In2AlGaPAs3 (Cm) / DFT-r2SCAN / lowest optical phonon frequency at Γ (imaginary shown as negative) 71.98 cm⁻¹
AgAlSeTe (Cc) / DFT-r2SCAN / direction-averaged hole mass mh (harmonic mean) 0.360 m₀ / highest Γ-point phonon frequency of the simulation cell 349.4 cm⁻¹
MgAg2SiS4 (I-42m) / DFT-PBEsol / formation energy -0.7 eV/atom
NbS (P-6m2), +2% (10-10) biaxial strain, out-of-plane dimension fixed / DFT-PBEsol / density of states N(E) averaged over approximately EF ± 0.2 eV 0.644 states/eV per atom / Fermi velocity averaged over the Fermi surface 5.583 10⁵ m/s / elastic strain energy 16.63 meV atom⁻¹ / ⟨σ∥⟩ (tension positive) 8.821 GPa
Co2C (Pnnm), biaxial ε∥ = -0.75%, (001) plane / DFT-PBEsol / density of states N(E) averaged over approximately EF ± 0.2 eV 0.907 states/eV per atom / elastic strain energy 1.404 meV atom⁻¹ / ⟨σ∥⟩ (tension positive) -3.505 GPa
MgZnSe2 (Pmn21) / HSE06+BSE / BSE refractive index at 589 nm 2.622
TiRhCu2 (P4/nmm) / optPBE-vdW / calculated bandgap energy 0.0 eV
CoNi7 (Fm-3m), on the lattice of CoIr7 / DFT-PBEsol / total magnetic moment per atom 0.9 μB per atom
MgPtGa3 (I4mm) / AM05 / cell volume per atom 17 Å3/atom
Hf3ZrPd6Ag2 (I4mm) / DFT-r2SCAN / volumetric mass density 11.86 g/cm3 / average nearest-neighbor distance ⟨dNN⟩ 2.792 Å / unit cell dimension a 4.879 Å / unit cell dimension c 17.43 Å / mean Hf–neighbor distance (10 nearest neighbors) 2.844 Å / mean Zr–neighbor distance (10 nearest neighbors) 2.859 Å
Ta3Te (Pm-3n) / DFT-r2SCAN / volumetric mass density 15.20 g/cm3 / average nearest-neighbor distance ⟨dNN⟩ 2.714 Å / unit cell dimension a 5.272 Å / avg. NN distance at the Ta site (14 neighbors) 3.063 Å
Cu2CoCrO4 (C2/m), biaxial ε∥ = +2.4%, (001) plane / PET-OMat-S (machine-learned potential) / cell volume per atom 11 Å3/atom
WNi2 (Immm), biaxial ε∥ = +2%, (001) plane / r2SCAN+rVV10 / cell volume per atom 12 Å3/atom
Pb3SSeTe (P3m1) / PET-OMat-S (machine-learned potential) / B0 43 GPa
NaClF (I4/mmm) / HSE06+BSE / binding energy E_bind of the lowest momentum-direct exciton 2.845 eV
LaTaO4 (I4_1/amd), at the lattice parameters of LaVO4 / DFT-HSE06 (remark: without LO-TO splitting) / highest Γ-point phonon frequency 977 cm⁻¹; vs measured: unstrained LaTaO4 (P21/c): highest zone-centre phonon 832 cm⁻¹ (polycrystal, 97.5% dense, infrared reflectivity fit)
Cd3ZnS3Se (P3m1) / MACE-MPA-0 (machine-learned potential) / lowest optical phonon frequency at Γ (imaginary shown as negative) 29.22 cm⁻¹
ScS (P6_3/mmc) / optB88-vdW / cell volume per atom 18 Å3/atom; vs measured: ScS (Fm-3m): volume 17.23 Å³/atom (diffraction)
δ-Al3Ni2 (P-3m1), -3% uniaxial strain along [11-20], other dimensions held / DFT-HSE06 / density of states N(E) averaged over approximately EF ± 0.2 eV 0.200 states/eV per atom / elastic strain energy 10.30 meV atom⁻¹ / uniaxial tensile stress (negative in compression) -8.463 GPa
WRe3S6Te2 (P3m1) / MS0 / total magnetic moment per atom 0.1 μB per atom
RhSn2 (I4/mcm), biaxial ε∥ = +3%, (110) plane / DFT-r2SCAN / out-of-plane strain ε⊥ for the (110) orientation -2.327 %
AlGaAs2O8 (I-4m2) / MACE-MPA-0 (machine-learned potential) / cell volume per atom 11 Å3/atom
SrMgCu2Zn2 (P-3m1) / r2SCAN+SOC / formation energy -0.2 eV/atom
HfTi3C2 (Pm) / DFT-PBEsol / density of states N(E) averaged over approximately EF ± 0.2 eV 0.603 states/eV per atom / Hill shear modulus 80.10 GPa / E_VRH 202.3 GPa / free-carrier plasma energy averaged over all directions 3.317 eV / orientationally averaged ρλ figure of merit 14.54 10⁻¹⁶ Ω m² / Poisson's ratio (Hill) 0.263
CrWCl4F2 (P-1) / HISS / total magnetic moment per atom 0.2 μB per atom
Ta3S2 (I4/mmm) / optB88-vdW / cell volume per atom 18 Å3/atom; vs measured: Ta3S2 (Aem2): volume 18.05 Å³/atom (diffraction)
GaCl (C2/m) / r2SCAN+D3(BJ) / lowest optical phonon frequency at Γ (imaginary shown as negative) 60.82 cm⁻¹
CaBiO3 (R3) / DFT-PBEsol (remark: without LO-TO splitting) / highest Γ-point phonon frequency 567 cm⁻¹
ZrNi2Cu (I-4m2) / DFT-PBEsol (remark: without LO-TO splitting) / highest Γ-point phonon frequency 243 cm⁻¹
Zn7S3SeTe3 (R3m) / DFT-HSE06 / cell volume per atom 24 Å3/atom
WRuNi2 (I-4m2) / HSE12s / calculated bandgap energy 0.0 eV
LiVOsPb (F-43m) / vdW-DF-cx (remark: without LO-TO splitting) / highest Γ-point phonon frequency 400 cm⁻¹